{"formula": "orthorhombic YSeCl", "sg": "Pmmn, No. 59", "xc": "r2SCAN+D4", "frequency of the softest optical mode at the Brillouin-zone center [cm⁻¹]": 69, "max. Gamma-point phonon frequency (incl. LO/TO splitting) [cm⁻¹]": 281}
{"formula": "ZnICl", "sg": "P42/nmc", "case": "temperature: 300, bands: hse06, carriers: holes, doping: 19", "xc": "phonons at Γ and the response to a field (r2SCAN+rVV10)", "total (electronic + ionic) dielectric constant passed to AMSET": 5.5, "effective PO phonon energy ħω_PO [meV]": 22}
{"formula": "rhombohedral MgAl2Se4", "sg": "R-3m, No. 166", "xc": "r2SCAN+rVV10", "calculated density [g cm⁻³]": 3.90, "energy above the convex hull of competing phases [meV/atom]": 23, "E_coh [eV per atom]": 4.00}
{"formula": "monoclinic RbTlCr2O8", "sg": "C2/m, No. 12", "xc": "r2SCAN+rVV10", "calculated energy gap [eV]": 2.23}
{"formula": "L12 La3In", "xc": "r2SCAN+rVV10", "calculated density [g cm⁻³]": 6.90, "energy above the convex hull of competing phases [meV/atom]": 5, "E_coh [eV per atom]": 4.23, "electronic density of states at the Fermi level N(E_F) [per eV per atom]": 1.31}
{"formula": "Sr2PtH4", "sg": "I4/mmm", "xc": "r2SCAN meta-GGA", "line resistivity at 8 nm linewidth and 300 K (square cross-section, r2SCAN) [uOhm cm]": 72.8}
{"formula": "cubic AuPbBi", "sg": "F-43m, No. 216", "xc": "DFT (PBEsol)", "Allen–Dynes logarithmic average frequency [meV]": 5.9, "clean-limit London penetration depth [nm]": 41, "ξ_0 (clean limit) [nm]": 2611, "electron–phonon coupling constant times mean square phonon energy [meV²]": 26}
{"formula": "Cs3GaWO6", "sg": "P-1", "xc": "r2SCAN meta-GGA", "remark": "without LO-TO splitting", "ω_max(Γ) [cm⁻¹]": 931}
{"formula": "cubic Sr3Mg", "sg": "Pm-3m, No. 221", "xc": "r2SCAN meta-GGA", "calculated energy gap [eV]": 0.00}
{"formula": "LiMgSn4", "sg": "I4/mcm", "xc": "r2SCAN meta-GGA", "net spin moment [μB per atom]": 0.00}
{"formula": "RbTl2Cr3O12", "sg": "P-3", "xc": "r2SCAN+rVV10", "mean refractive index change per unit pressure [10⁻³ per GPa]": 36.21, "maximum stress-optic constant C [per TPa]": 13.51, "maximum M_2 (longitudinal acoustic mode) [10⁻¹⁵ s³/kg]": 34.96, "max. Brillouin FOM (n⁷p²/ρv) [10⁻⁹ m² s/kg]": 552}
{"formula": "tetragonal YInSn2", "sg": "P4/mmm, No. 123", "xc": "r2SCAN meta-GGA", "average volume per atom [A^3/atom]": 25.5}
{"formula": "BaVO3F", "sg": "Pnma", "xc": "r2SCAN meta-GGA", "frequency of the highest optical mode at q = 0 neglecting LO–TO splitting [cm⁻¹]": 959, "phonon frequency ω of the strongest Raman-active mode with 120 < ω < 400 cm⁻¹ [cm⁻¹]": 134, "differential Raman cross-section per unit volume of the most intense peak between 120 and 400 cm⁻¹ [10⁻⁹ per cm and steradian]": 561.2, "total Raman efficiency S_tot in the 120–400 cm⁻¹ window without LO lines [10⁻⁹ per cm and steradian]": 1527.3, "Raman area ratio A_peak/A_total (strongest peak within 120–400 cm⁻¹ over full spectrum) [%]": 22}
{"formula": "rhombohedral KBiF4", "sg": "R-3m, No. 166", "case": "temperature: 300", "xc": "self-consistent phonons (a learned potential corrected by PBEsol, on DFT's structure as the potential relaxed it when warm)", "minimum static SCPH frequency in the superlattice at 300 K with a PBEsol-corrected potential [cm⁻¹]": 29, "static ω_min of the cell-doubling modes (SCPH, 300 K, PBEsol-corrected potential) [cm⁻¹]": 29, "static frequency of the lowest zone-center optical phonon at 300 K (SCPH, PBEsol-corrected potential) [cm⁻¹]": 68, "static-limit frequency of the lowest optical phonon at Γ, if it is IR-active, at 300 K from SCPH with a PBEsol-corrected interatomic potential [cm⁻¹]": 68, "lattice anharmonicity σ from SCPH at 300 K, structure optimised using a machine-learned force field with a PBEsol correction": 0.37, "V(300 K) from SCPH with a PBEsol-corrected MLIP [A^3/atom]": 17.56}
{"formula": "orthorhombic PdS2", "xc": "HSE06 hybrid DFT", "calculated smallest direct gap [eV]": 1.98}
{"formula": "orthorhombic CaHgSn2O6", "sg": "Pmn21, No. 31", "xc": "r2SCAN meta-GGA", "calculated energy gap [eV]": 1.50}
{"formula": "cubic ZnS", "xc": "r2SCAN meta-GGA", "net spin moment [μB per atom]": 0.00}
{"formula": "LaIrP", "sg": "I41md", "case": "compare: structure", "xc": "RPBE against the same structure", "ΔE (RPBE) relative to the lower-lying structure in the trial report [meV/atom]": 34}
{"formula": "ReAl", "sg": "P4/nmm", "xc": "linear response in PBEsol", "electron-phonon coupling strength": 0.15}
{"formula": "TlFeO2", "sg": "I-42d", "xc": "r2SCAN meta-GGA", "electron DOS mass [m₀]": 2.92, "minimum directional electron effective mass [m₀]": 0.65, "effective electron mass m_n* in the direction of largest mass [m₀]": 3.16, "interband spacing to the next-higher band at the electron band edge [eV]": 0.44, "valence-band DOS effective mass [m₀]": 5.72, "lowest hole effective mass in any crystal direction [m₀]": 1.44}
{"formula": "orthorhombic CaAu2", "sg": "Imma, No. 74", "xc": "r2SCAN meta-GGA", "average volume per atom [A^3/atom]": 22.4, "measured": "volume = 21.88 Å³/atom (diffraction)"}
{"formula": "rhombohedral NaLiSnTeO6", "sg": "R3, No. 146", "xc": "a calculation of effective masses (r2SCAN on HSE06's structure, without spin-orbit coupling)", "lowest hole effective mass in any crystal direction [m₀]": 3.06, "highest hole effective mass in any crystal direction [m₀]": 6.56, "energy separation between the highest and second-highest valence bands at the VBM k-point [eV]": 0.05, "min[E_CB2(k) − E_CB1(k)] for k near the CBM (r2SCAN) [eV]": 5.00, "closest approach in energy of the top valence band to the next lower band around the VBM [eV]": 0.00}
{"formula": "cubic LiTb3SnTe3", "sg": "Pm-3m, No. 221", "xc": "r2SCAN meta-GGA", "remark": "4f moments left out", "net spin moment [μB per atom]": 0.00}
{"formula": "beta-Ga2O3", "xc": "HSE06 hybrid DFT", "E_f [eV per atom]": -1.96, "measured": "formation enthalpy = -260.3 kcal/mol (β, 298 K)"}
{"formula": "tetragonal TiNbRu2", "sg": "P4/mmm, No. 123", "xc": "DFT (PBEsol)", "calculated density [g cm⁻³]": 9.65, "electronic density of states at the Fermi level N(E_F) [per eV per atom]": 0.78}
{"formula": "orthorhombic LiBi(CO3)2", "sg": "Pmn21, No. 31", "xc": "r2SCAN meta-GGA", "ε_∞ (r2SCAN)": 3.58}
{"formula": "trigonal CaMn5As4", "sg": "P-3m1, No. 164", "xc": "r2SCAN meta-GGA", "net spin moment [μB per atom]": 0.00}
{"formula": "hexagonal Sr2Pd2GeP", "sg": "P-6m2, No. 187", "xc": "r2SCAN+rVV10, for the best-conducting or the mean polarisation", "lowest plasmon energy (best-conducting or mean polarization) [eV]": 3.53}
{"formula": "Mg2Pt5Zn3", "sg": "Pmmm", "xc": "DFT (PBEsol)", "calculated energy gap [eV]": 0.00}
{"formula": "chalcopyrite CdGeP2", "sg": "I-42d, No. 122", "xc": "r2SCAN meta-GGA", "calculated E_P at the smallest direct gap [eV]": 4.36, "calculated energy of the absorption threshold above the fundamental gap [eV]": 0.24}
{"formula": "rhombohedral ordered CaI0.75Cl1.25", "sg": "R3, No. 146", "xc": "r2SCAN meta-GGA", "calculated smallest direct gap [eV]": 4.99}
{"formula": "orthorhombic Pb3TeO4I2", "sg": "Amm2, No. 38", "xc": "r2SCAN meta-GGA", "E_f [eV per atom]": -1.14}